In the lab, V (Im-3m) shows a volume of 13.85 Å³/atom (300 K, diffraction). When V (Im-3m) is calculated with PET-OMAD-S (machine-learned potential), the mean atomic volume is 12.9 A^3/atom.

When monoclinic HfNb₂MoN₄ (Cm, monoclinic) is calculated with DFT (PBE), the mean atomic volume is 10.8 A^3/atom.

When rhombohedral Zr₃NbC₄ (R-3m, rhombohedral) (+1% biaxial strain in the (0001) plane) is calculated with SevenNet-0 (machine-learned potential), the mean atomic volume is 12.8 A^3/atom.

When monoclinic ZrIr₃Si₃Ge (Pm, monoclinic) is calculated with PET-MAD-S 1.6 (machine-learned potential), the mean atomic volume is 15.7 A^3/atom.

When cubic Ti₂C is calculated with DFT (PBEsol), the mean atomic volume is 13.0 A^3/atom.

We ran DFT (PBEsol) on trigonal InGaPSb (P3m1, trigonal) and found that its mean atomic volume is 27.0 A^3/atom.

When tetragonal CsPbBr₂Cl (P4/mmm, tetragonal) (-0.8% biaxial strain in the (100) plane) is calculated with WC, the mean atomic volume is 38.8 A^3/atom.

We ran PET-OMAD-S (machine-learned potential) on NaPdPSe4 (I4/mcm) and found that its mean atomic volume is 25.7 A^3/atom.

We ran DFT (PBEsol) on monoclinic In₃AlN₄ (Pc, monoclinic) and found that its mean atomic volume is 14.0 A^3/atom.

As measured, Fe (Im-3m) has a volume of 11.84 Å³/atom (diffraction). When cubic Fe (Fm-3m, cubic) is calculated with DFT (PBE) (remark: doubtful), the mean atomic volume is 10.4 A^3/atom.

We ran rSCAN on trigonal InGaAlSb₃ (P3m1, trigonal) and found that its mean atomic volume is 31.2 A^3/atom.

We ran r2SCAN+D3(BJ)-ATM on rocksalt CaSe (Fm-3m, cubic) and found that its mean atomic volume is 25.7 A^3/atom.

When LaPd3 (Pm-3m) is measured, the volume is 18.98 Å³/atom (diffraction). We ran DFT (PBE) on L12 LaPd₃ (Pm-3m, cubic) and found that its mean atomic volume is 18.9 A^3/atom.

When tetragonal Ge₄Se₃Te (P4mm, tetragonal) is calculated with DFT-LDA, the mean atomic volume is 22.6 A^3/atom.

We ran rev-vdW-DF2 on monoclinic W₂SeTe₃ (Pm, monoclinic) (-1.5% uniaxial strain along [010]) and found that its mean atomic volume is 24.8 A^3/atom.

We ran DFT (PBEsol) on hexagonal Ta₂W₃CN₄ (P-6m2, hexagonal) (+2% biaxial strain in the (11-20) plane) and found that its mean atomic volume is 10.7 A^3/atom.

When 4H-SnS₂ is calculated with DFT-LDA, the mean atomic volume is 21.5 A^3/atom.

When cubic AgCuNiSn (F-43m, cubic) is calculated with PET-MAD-S 1.6 (machine-learned potential), the mean atomic volume is 14.9 A^3/atom.

We ran rev-vdW-DF2 on TaMoS3Se (P3m1) (-0.8% biaxial strain in the (0001) plane) and found that its mean atomic volume is 19.0 A^3/atom.

Experimentally, unstrained RuAl (Pm-3m) has a volume of 13.39 Å³/atom (diffraction). We ran SevenNet-l3i5 (machine-learned potential) on CsCl-type RuAl (+2.4% uniaxial strain along [001]) and found that its mean atomic volume is 13.7 A^3/atom.

When hexagonal Ba₃SeTe₂ (P-6m2, hexagonal) (P-6m2 order with 38% unlike pairs) is calculated with DFT (PBEsol), the mean atomic volume is 39.6 A^3/atom.

We ran DFT (PBE) on rhombohedral Mn₃FeSi₄ (R3, rhombohedral) (+1% uniaxial strain along [0001]) and found that its mean atomic volume is 11.4 A^3/atom.

When unstrained BaVSe3 (P63/mmc) is measured, the volume is 24.87 Å³/atom (diffraction). When hexagonal BaVSe3 (P63/mmc) (-1.5% biaxial strain in the (0001) plane) is calculated with DFT (PBE), the mean atomic volume is 25.1 A^3/atom.

When tetragonal Ba₂ZrPbO₆ (P4/mmm, tetragonal) (+1% biaxial strain in the (110) plane) is calculated with PET-OMat-S (machine-learned potential), the mean atomic volume is 16.0 A^3/atom.